{"formula": "Mg3SSeTe", "sg": "P3m1", "case": "uniaxial strain ε = -0.5% along [11-20]", "xc": "r²SCAN+rVV10", "effective mass of electrons [m_e]": 0.23}
{"formula": "ordered In0.5GaAl0.5O3", "sg": "Cm", "case": "-1.6% isotropic strain within the (001) plane", "xc": "PBE", "effective mass of electrons [m_e]": 0.27}
{"formula": "Ba2In2O5", "sg": "Ima2", "case": "-2.25% uniaxial strain along [100]", "xc": "PBEsol", "effective mass of electrons [m_e]": 0.26}
{"formula": "low cristobalite (SiO2)", "case": "uniaxial strain ε = -1.2% along [100]", "measured": "SiO2 (amorphous): electron mass 0.5 m_e (film, tunnelling effective mass, thermally grown thin oxide, Fowler-Nordheim tunnelling)", "xc": "PBEsol", "effective mass of electrons [m_e]": 0.54}
{"formula": "ordered ZnSn0.5Ge0.5N2", "sg": "Pc", "case": "-1.5% isotropic strain within the (010) plane", "xc": "PBE+D3", "effective mass of electrons [m_e]": 0.12}
{"formula": "Li2GeMoO6", "sg": "R-3", "xc": "MS2", "remark": "doubtful", "effective mass of electrons [m_e]": 1.17}
{"formula": "ordered Sc0.5In0.25Ga0.25N", "sg": "Pmm2", "case": "+1% isotropic strain within the (001) plane", "xc": "LDA", "effective mass of electrons [m_e]": 0.37}
{"formula": "MgV2O6", "sg": "C2/m", "xc": "GLLB-SC", "remark": "doubtful", "effective mass of electrons [m_e]": 3.50}
{"formula": "ordered ScIn0.5Ga0.5O3", "sg": "Cm", "xc": "SCAN", "effective mass of electrons [m_e]": 0.43}
{"formula": "InGaZnO4", "sg": "R3m", "measured": "InGaZnO4 (R-3m): electron mass 0.2 m_e (Seebeck coefficient against carrier density)", "xc": "PBE", "effective mass of electrons [m_e]": 0.18}
{"formula": "KNiPS4", "sg": "P42/mnm", "case": "+3% biaxial strain parallel to (001), zero out-of-plane strain", "xc": "PBE", "effective mass of electrons [m_e]": 1.42}
{"formula": "WCr3O12", "sg": "Pm", "xc": "r²SCAN+rVV10", "effective mass of electrons [m_e]": 1.87}
{"formula": "15R-ZnS", "case": "uniaxial strain ε = -3.6% along [11-20]", "measured": "unstrained ZnS (phase not stated): electron mass 0.28 m_e (300 K)", "xc": "PBEsol", "effective mass of electrons [m_e]": 0.17}
{"formula": "TiWO5", "sg": "Pm", "case": "pressurized to 5 GPa", "xc": "PBEsol", "remark": "doubtful", "effective mass of electrons [m_e]": 0.69}
{"formula": "Ba3HfSn2O9", "sg": "Cmmm", "xc": "r²SCAN", "effective mass of electrons [m_e]": 0.31}
{"formula": "TiGeSi2O8", "sg": "P3m1", "xc": "PBEsol", "effective mass of electrons [m_e]": 4.25}
{"formula": "YCu2GaO4", "sg": "P-3m1", "xc": "PBEsol", "effective mass of electrons [m_e]": 0.44}
{"formula": "orthorhombic NbPO5", "sg": "Pnma", "case": "-1% uniaxial strain along [100]", "xc": "PBEsol", "effective mass of electrons [m_e]": 0.81}
{"formula": "TiO2", "sg": "P6222", "case": "-1% isotropic strain within the (10-10) plane", "measured": "unstrained TiO2 (anatase, I41/amd): electron mass 1 m_e (smallest effective mass, slightly oxygen-deficient)", "xc": "PBE", "effective mass of electrons [m_e]": 1.20}
{"formula": "alpha-AlF3", "xc": "PBE", "effective mass of electrons [m_e]": 0.54}
{"formula": "ordered Mg2Sn0.5Si0.5O4", "sg": "F-43m", "case": "-2.4% isotropic strain within the (001) plane", "xc": "vdW-DF-C09", "effective mass of electrons [m_e]": 0.33}
{"formula": "YGaN2", "sg": "Cm", "case": "at the lattice parameters of InGaN2", "xc": "LDA", "effective mass of electrons [m_e]": 0.29}
{"formula": "PbZrO3", "sg": "P4mm", "xc": "PBEsol", "effective mass of electrons [m_e]": 0.33}
{"formula": "InGaScAlO6", "sg": "R3", "case": "uniaxial strain ε = -1% along [0001]", "xc": "LDA", "effective mass of electrons [m_e]": 0.36}